First-principles data

| Compound | Space group | Case | Functional | Remark | Result | experiment |
|---|---|---|---|---|---|---|
| orthorhombic hafnium germanate | Cmmm, no. 65 | fluorine incorporated on the oxygen sublattice (next to 1 Ge and 2 Hf), under -0.8% of biaxial strain in the (010) plane (on the ordered crystal's own axes), 6.25% F | DFT (PBEsol) | - | lattice constant a 6.447 Å; cell length b 6.630 Å; c-axis length 3.019 Å; average bond length at the dopant site (3 nearest neighbors) 2.084 Å; lattice volume change on a per-atom basis -0.118 % | - |
| monoclinic ordered Zr₀.₅Ti₁.₅CrN₃ | P2/m, no. 10 | carbon incorporated on the nitrogen sublattice (next to 4 Cr and 2 Ti), 8.33% C | DFT (PBEsol) | - | lattice constant a 5.211 Å; cell length b 3.016 Å; c-axis length 7.252 Å; average bond length at the dopant site (6 nearest neighbors) 2.104 Å; lattice volume change on a per-atom basis 0.420 % | - |
| CdSnTe2 | R-3m | - | DFT (PBE) | - | lattice constant a 4.436 Å; c-axis length 21.45 Å; ρ_calc 6.626 g/cc; average nearest-neighbor distance 3.099 Å; closest atom–atom distance 3.073 Å | - |
| monoclinic ordered Hf₀.₅Zr₀.₅O₂ | Pc, no. 7 | nitrogen incorporated on the oxygen sublattice (site 2 of 4), 12.5% N | r2SCAN meta-GGA | - | lattice constant a 5.137 Å; cell length b 5.225 Å; c-axis length 5.337 Å; average bond length at the dopant site (4 nearest neighbors) 2.260 Å; lattice volume change on a per-atom basis 1.740 % | - |
| α-copper indium selenide | - | - | DFT (PBEsol) | - | lattice constant a 5.775 Å; c-axis length 11.59 Å | a = 5.79, c = 11.62 Å (chalcopyrite) |
| Rb2BrI | P4/mmm | S substituting for I, 1 in 8 | DFT (PBEsol) | - | lattice constant a 4.984 Å; c-axis length 7.057 Å; average bond length at the dopant site (6 nearest neighbors) 3.397 Å; lattice volume change on a per-atom basis -1.782 % | - |
| monoclinic ordered Ga₀.₅Al₀.₅Sb | Pm, no. 6 | indium incorporated on the gallium sublattice (site 2 of 3), 1 in 6 | r2SCAN meta-GGA | - | lattice constant a 7.590 Å; cell length b 4.383 Å; c-axis length 10.72 Å; average bond length at the dopant site (4 nearest neighbors) 2.787 Å; lattice volume change on a per-atom basis 1.714 % | - |
| monoclinic YScSi₂O₇ | C2, no. 5 | - | r2SCAN meta-GGA | - | lattice constant a 6.720 Å; cell length b 8.694 Å; c-axis length 4.690 Å | - |
| hexagonal molybdenum mononitride | P6₃/mmc, no. 194 | - | DFT-LDA | - | lattice constant a 2.818 Å; c-axis length 11.23 Å; ρ_calc 9.459 g/cc; average nearest-neighbor distance 2.134 Å; closest atom–atom distance 2.119 Å | MoN (hexagonal): density = 9.2 g/cm³ (298 K) |
| LaCuOSe | P4/nmm | Ti substituting for La, 1 in 8 | DFT (PBEsol) | - | lattice constant a 3.972 Å; c-axis length 8.688 Å; average bond length at the dopant site (4 nearest neighbors) 1.950 Å; lattice volume change on a per-atom basis -1.716 % | - |
| cubic perovskite lanthanum gallium oxide | - | - | DFT (PBE) | - | lattice constant a 3.916 Å; ρ_calc 7.095 g/cc; average nearest-neighbor distance 2.120 Å; avg. distance from Ga to its 6 NNs 1.958 Å | LaGaO3 (perovskite, Pnma): density = 7.208 g/cm³ (from unit-cell volume) |
| B1 silver(I) chloride | - | - | DFT (PBEsol) | - | lattice constant a 5.444 Å; ρ_calc 5.899 g/cc; average nearest-neighbor distance 2.722 Å; avg. distance from Ag to its 6 NNs 2.722 Å | a = 5.549 Å (chlorargyrite, rock salt, 299 K, X-ray diffraction), density = 5.6 g/cm³ (cerargyrite) |
| rhombohedral Mo₆SnS₈ | R3̄, no. 148 | - | DFT (PBEsol) | - | lattice constant a 9.058 Å; c-axis length 11.33 Å | a = 9.164, c = 11.38 Å (diffraction) |
| CdAl7 | P2/m | Zn substituting for Al (site 4 of 5), 2.38% Zn | DFT (PBE) | - | lattice constant a 4.977 Å; cell length b 2.876 Å; c-axis length 9.867 Å; average bond length at the dopant site (12 nearest neighbors) 2.883 Å; lattice volume change on a per-atom basis -0.034 % | - |
| monoclinic ordered Ga₀.₆Al₀.₄P | Cm, no. 8 | - | DFT-LDA | - | lattice constant a 12.70 Å; cell length b 3.830 Å; c-axis length 9.379 Å; ρ_calc 3.496 g/cc; average nearest-neighbor distance 2.341 Å; interaxial angle β in the conventional cell 119.5 deg | - |
| cubic Ag₂Cu₃Se₄ | P4̄3m, no. 215 | calcium incorporated on the silver sublattice (site 1 of 2), 1 in 8 | DFT (PBEsol) | - | lattice constant a 5.773 Å; average bond length at the dopant site (4 nearest neighbors) 2.572 Å; lattice volume change on a per-atom basis 1.766 % | - |
| pyrite-type osmium(IV) sulfide | Pa3̄, no. 205 | chlorine incorporated on the sulfur sublattice, 1 in 32 | r2SCAN meta-GGA | - | lattice constant a 5.647 Å; average bond length at the dopant site (4 nearest neighbors) 2.449 Å; lattice volume change on a per-atom basis 0.446 % | - |
| rhombohedral GeSb₂Se₂Te₂ | R3m, no. 160 | - | rev-vdW-DF2 | - | lattice constant a 4.154 Å; c-axis length 39.73 Å | - |
| monoclinic WSTe | Pm, no. 6 | - | PBE+D3(BJ) | - | lattice constant a 5.894 Å; cell length b 3.309 Å; c-axis length 13.13 Å; ρ_calc 8.908 g/cc; average nearest-neighbor distance 2.538 Å; interaxial angle β in the conventional cell 90.28 deg | - |
| LiSn2As2 | C2/m | - | DFT (PBE) | - | lattice constant a 7.009 Å; cell length b 4.042 Å; c-axis length 8.833 Å; ρ_calc 5.423 g/cc; average nearest-neighbor distance 2.749 Å; avg. distance from Li to its 6 NNs 2.838 Å | - |
| orthorhombic bismuth triselenide | Pnma, no. 62 | - | DFT (PBEsol) | - | lattice constant a 11.72 Å; cell length b 4.106 Å; c-axis length 11.40 Å; ρ_calc 7.931 g/cc; average nearest-neighbor distance 2.797 Å; avg. distance from Se to its 3 NNs 2.907 Å | a = 11.83, b = 4.09, c = 11.62 Å (diffraction, on the paper's own axes); Bi2Se3 (R-3m): density = 7.51 g/cm³ (298 K) |
| Sn2GeSi5 | Pm | In substituting for Ge, 1 in 4 | DFT (PBE) | - | lattice constant a 5.840 Å; cell length b 4.107 Å; c-axis length 8.224 Å; average bond length at the dopant site (4 nearest neighbors) 2.628 Å; lattice volume change on a per-atom basis 1.323 % | - |
| trigonal TaWMo₃P₅ | P3m1, no. 156 | - | DFT-LDA | - | lattice constant a 3.211 Å; c-axis length 15.99 Å | - |
| orthorhombic magnesium diboride | Cmmm, no. 65 | - | DFT (PBE) | - | lattice constant a 3.072 Å; cell length b 5.326 Å; c-axis length 3.522 Å; ρ_calc 2.647 g/cc; average nearest-neighbor distance 2.015 Å; avg. distance from Mg to its 12 NNs 2.500 Å | MgB2 (hexagonal, P6/mmm): density = 2.63 g/cm³ (theoretical density from lattice) |
| rhombohedral OsPt₄ | R3̄m, no. 166 | - | r2SCAN meta-GGA | - | lattice constant a 2.768 Å; c-axis length 33.92 Å | - |
| tetragonal Sr₂RuSnO₆ | I4/m, no. 87 | - | DFT (PBE) | not the ground state | lattice constant a 5.676 Å; c-axis length 8.195 Å | - |
| orthorhombic MoReS₂Te₂ | Imm2, no. 44 | arsenic incorporated on the sulfur sublattice (next to 2 Mo and 1 Re), 1 in 8 | r2SCAN meta-GGA | - | lattice constant a 7.028 Å; cell length b 7.370 Å; c-axis length 10.31 Å; average bond length at the dopant site (3 nearest neighbors) 2.480 Å; lattice volume change on a per-atom basis 0.278 % | - |
| monoclinic Sc₂InN₃ | C2/m, no. 12 | carbon incorporated on the nitrogen sublattice (next to 1 In and 5 Sc), 8.33% C | DFT (PBE) | - | lattice constant a 16.86 Å; cell length b 3.262 Å; c-axis length 5.586 Å; average bond length at the dopant site (6 nearest neighbors) 2.298 Å; lattice volume change on a per-atom basis 0.938 % | - |
| rhombohedral NaLaOSe | R3m, no. 160 | arsenic incorporated on the selenium sublattice, 1 in 13 | DFT (PBE) | - | lattice constant a 4.002 Å; c-axis length 19.61 Å; average bond length at the dopant site (6 nearest neighbors) 2.948 Å; lattice volume change on a per-atom basis 0.213 % | - |
| kesterite copper zinc tin sulfide | - | niobium incorporated on the tin sublattice, 1 in 4 | DFT (PBE) | - | lattice constant a 5.458 Å; c-axis length 10.93 Å; average bond length at the dopant site (4 nearest neighbors) 2.363 Å; lattice volume change on a per-atom basis -0.770 % | - |
| Sn₂GeS₂Se₄ | - | nanosheet | DFT (PBEsol) | - | lattice constant a 3.675 Å; cell length b 19.07 Å; z_max − z_min of the atomic positions 3.183 Å | - |
| trigonal WMo₂ | P3̄m1, no. 164 | - | r2SCAN meta-GGA | - | lattice constant a 4.471 Å; c-axis length 2.737 Å; ρ_calc 13.16 g/cc; average nearest-neighbor distance 2.735 Å; closest atom–atom distance 2.734 Å | - |